DFT results

When Sr5CaS6 (C2/m) is calculated with r2SCAN+rVV10, the bulk elastic modulus is 56 GPa.
When CuZrF6 (P-1) is calculated with r2SCAN, the bulk elastic modulus is 14 GPa.
We ran r2SCAN+U on Ag2ZnCoF6 (P21/c) and found that its bulk elastic modulus is 100 GPa.
We ran r2SCAN+rVV10 on ordered BaAg2Sb1.5As0.5 (P-4m2) and found that its bulk elastic modulus is 61 GPa.
When Mn2RhTe6 (P-31m) is calculated with r2SCAN+rVV10, the bulk elastic modulus is 40 GPa.
We ran r2SCAN on Mn2Al (I4/mmm) and found that its bulk elastic modulus is 87 GPa.
When Y3GaOS (P21/m) is calculated with r2SCAN, the bulk elastic modulus is 67 GPa.
When LuVO4 (Cmcm) is calculated with r2SCAN, the bulk elastic modulus is 81 GPa. As measured, LuVO4 (I41/amd) has a bulk modulus of 147 GPa (powder, high-pressure X-ray diffraction in methanol-ethanol).